theta-Al2Cu; GGA-PBEsol; a-axis lattice constant 5.996 Å; cell parameter along the c axis 4.832 Å; volumetric mass density 4.492 g cm⁻³; average nearest-neighbor distance 2.511 Å [observed: a = 6.052, c = 4.87 Å (tetragonal), density = 4.35 g/cm³]
hexagonal K3Sb; GGA-PBEsol; a-axis lattice constant 6.020 Å; cell parameter along the c axis 10.69 Å; volumetric mass density 2.367 g cm⁻³; average nearest-neighbor distance 3.510 Å [observed: a = 6.025, c = 10.693 Å (Na3As type), density = 2.35 g/cm³ (hexagonal, calculated density)]
B2 CsCl; GGA-PBEsol; a-axis lattice constant 4.071 Å; volumetric mass density 4.143 g cm⁻³; average nearest-neighbor distance 3.526 Å; shortest bond length from Cl to its first coordination sphere 3.526 Å; first-shell Cl bond distance (max.) 3.526 Å [observed: a = 4.118 Å (CsCl type), density = 3.97 g/cm³ (cubic)]
brizziite (NaSbO3); GGA-PBEsol; a-axis lattice constant 5.335 Å; cell parameter along the c axis 16.02 Å; volumetric mass density 4.863 g cm⁻³; average nearest-neighbor distance 2.063 Å [observed: a = 5.301, c = 15.932 Å (X-ray diffraction), density = 4.8 g/cm³ (powder, commercial grade, about 95% pure)]
NaMgSb (P4/nmm); GGA-PBEsol; a-axis lattice constant 4.608 Å; cell parameter along the c axis 7.636 Å; volumetric mass density 3.462 g cm⁻³; average nearest-neighbor distance 2.981 Å; Na–neighbour distance averaged over the 13 closest atoms 3.596 Å [observed: a = 4.653 Å]
rock-salt MgO; GGA-PBEsol; a-axis lattice constant 4.216 Å; volumetric mass density 3.571 g cm⁻³; average nearest-neighbor distance 2.108 Å; shortest bond length from Mg to its first coordination sphere 2.108 Å; first-shell Mg bond distance (max.) 2.108 Å [observed: a = 4.211 Å (periclase, powder, from sulfate calcined at 1200-1500 C, 30 nm crystallites), density = 3.5 g/cm³ (pore-free)]
CaB6 (Pm-3m, No. 221); GGA-PBEsol; a-axis lattice constant 4.127 Å; volumetric mass density 2.478 g cm⁻³; average nearest-neighbor distance 1.858 Å [observed: a = 4.15 Å (CaB6 type (D21)), density = 2.44 g/cm³ (X-ray density)]
SrMg2Bi2 (P-3m1, No. 164); GGA-PBEsol; a-axis lattice constant 4.792 Å; cell parameter along the c axis 7.886 Å; volumetric mass density 5.867 g cm⁻³; average nearest-neighbor distance 3.026 Å
ordered Cd0.5Hg0.5S (P3m1, No. 156), at a pressure of 2 GPa; GGA-PBEsol; a-axis lattice constant 4.107 Å; cell parameter along the c axis 6.677 Å; volumetric mass density 6.421 g cm⁻³; average nearest-neighbor distance 2.508 Å; shortest bond length from S to its first coordination sphere 2.501 Å; first-shell S bond distance (max.) 2.524 Å
zinc-blende BP; GGA-PBEsol; a-axis lattice constant 4.521 Å; volumetric mass density 3.003 g cm⁻³; average nearest-neighbor distance 1.958 Å [observed: a = 4.538 Å (sphalerite, 298 K, low-temperature form), density = 2.97 g/cm³ (sphalerite, theoretical (X-ray) density)]
RbO3Br (R3m, No. 160); GGA-PBEsol; a-axis lattice constant 6.144 Å; cell parameter along the c axis 8.096 Å; volumetric mass density 4.016 g cm⁻³; average nearest-neighbor distance 1.949 Å; Br–neighbour distance averaged over the 3 closest atoms 1.682 Å [observed: a = 6.218, c = 8.099 Å]
HfSiC2 (P-4m2, No. 115), -1% isotropic strain within the (001) plane; r²SCAN; a-axis lattice constant 3.267 Å; cell parameter along the c axis 4.834 Å; volumetric mass density 7.422 g cm⁻³; average nearest-neighbor distance 1.987 Å; shortest bond length from Si to its first coordination sphere 1.939 Å; first-shell Si bond distance (max.) 1.939 Å
Li2CN2 (I4/mmm); GGA-PBEsol; a-axis lattice constant 3.658 Å; cell parameter along the c axis 8.694 Å; volumetric mass density 1.539 g cm⁻³; average nearest-neighbor distance 1.563 Å; shortest bond length from Li to its first coordination sphere 2.056 Å; first-shell Li bond distance (max.) 2.056 Å [observed: a = 3.687, c = 8.668 Å (diffraction), density = 1.51 g/cm³ (tetragonal)]
rock-salt TaC (Fm-3m, No. 225); GGA-PBEsol; a-axis lattice constant 4.444 Å; volumetric mass density 14.60 g cm⁻³; average nearest-neighbor distance 2.222 Å; Ta–neighbour distance averaged over the 6 closest atoms 2.222 Å [observed: a = 4.454 Å (cubic), density = 14.3 g/cm³ (298 K)]
CuAu-type NbIr; GGA-PBEsol; a-axis lattice constant 2.841 Å; cell parameter along the c axis 3.854 Å; volumetric mass density 15.22 g cm⁻³; average nearest-neighbor distance 2.784 Å [observed: a = 2.848, c = 3.859 Å (diffraction), density = 15.2 g/cm³ (L1_0)]
vacancy-ordered double perovskite Cs2PtCl6 (Fm-3m, No. 225); r²SCAN; a-axis lattice constant 10.31 Å; volumetric mass density 4.076 g cm⁻³; average nearest-neighbor distance 2.632 Å [observed: a = 10.215 Å (cubic), density = 4.197 g/cm³]
zircon (ZrSiO4); GGA-PBEsol; a-axis lattice constant 6.618 Å; cell parameter along the c axis 5.986 Å; volumetric mass density 4.644 g cm⁻³; average nearest-neighbor distance 1.715 Å; shortest bond length from Si to its first coordination sphere 1.633 Å; first-shell Si bond distance (max.) 1.633 Å [observed: a = 6.59, c = 5.99 Å (zircon), density = 4.6 g/cm³ (zircon, pycnometry)]
Mg3Bi2 (C2/m, No. 12); GGA-PBEsol; a-axis lattice constant 8.044 Å; length of lattice vector b 4.667 Å; cell parameter along the c axis 7.334 Å; volumetric mass density 5.921 g cm⁻³; average nearest-neighbor distance 2.954 Å; Bi–neighbour distance averaged over the 7 closest atoms 3.019 Å [observed: Mg3Bi2 (hexagonal, P-3m1): density = 5.94 g/cm³]
L10 TiGa; GGA-PBEsol; a-axis lattice constant 2.780 Å; cell parameter along the c axis 3.907 Å; volumetric mass density 6.468 g cm⁻³; average nearest-neighbor distance 2.771 Å
rutile MgF2, under uniaxial strain of +2% in the [001] direction; GGA-PBEsol; a-axis lattice constant 4.615 Å; cell parameter along the c axis 3.125 Å; volumetric mass density 3.109 g cm⁻³; average nearest-neighbor distance 1.984 Å; shortest bond length from F to its first coordination sphere 1.984 Å; first-shell F bond distance (max.) 2.019 Å [observed: unstrained MgF2 (rutile, P42/mnm): a = 4.64, c = 3.06 Å; unstrained MgF2 (sellaite, P42/mnm): density = 3.177 g/cm³ (X-ray)]
sphalerite-type CdSe; GGA-PBEsol; a-axis lattice constant 6.090 Å; volumetric mass density 5.629 g cm⁻³; average nearest-neighbor distance 2.637 Å; shortest bond length from Se to its first coordination sphere 2.637 Å; first-shell Se bond distance (max.) 2.637 Å [observed: a = 6.05 Å (sphalerite, 298 K), density = 5.74 g/cm³ (zincblende, 300 K)]
wurtzite AlN (P63mc), +1% uniaxial strain along [11-20]; GGA-PBEsol; a-axis lattice constant 3.116 Å; cell parameter along the c axis 4.978 Å; volumetric mass density 3.232 g cm⁻³; average nearest-neighbor distance 1.894 Å; shortest bond length from N to its first coordination sphere 1.894 Å; first-shell N bond distance (max.) 1.906 Å [observed: unstrained AlN (P63mc): a = 3.112, c = 4.98 Å; unstrained AlN (wurtzite, P63mc): density = 3.25 g/cm³ (300 K)]
rock-salt MgSe (Fm-3m, No. 225), at a pressure of 3 GPa; GGA-PBEsol; a-axis lattice constant 5.373 Å; volumetric mass density 4.421 g cm⁻³; average nearest-neighbor distance 2.687 Å; shortest bond length from Mg to its first coordination sphere 2.687 Å; first-shell Mg bond distance (max.) 2.687 Å; relative change in volume ΔV/V0 -4.129 % [observed: MgSe (rock salt, Fm-3m) at ambient pressure: density = 4.2 g/cm³; MgSe (rock-salt, Fm-3m) at ambient pressure: a = 5.45 Å (298 K)]
Ca2N (R-3m, No. 166), +1.5% isotropic strain within the (0001) plane; GGA-PBEsol; a-axis lattice constant 3.611 Å; cell parameter along the c axis 18.97 Å; volumetric mass density 2.190 g cm⁻³; average nearest-neighbor distance 2.422 Å; shortest bond length from Ca to its first coordination sphere 2.422 Å; first-shell Ca bond distance (max.) 2.422 Å [observed: unstrained Ca2N (anti-CdCl2 type, R-3m): a = 3.638 Å]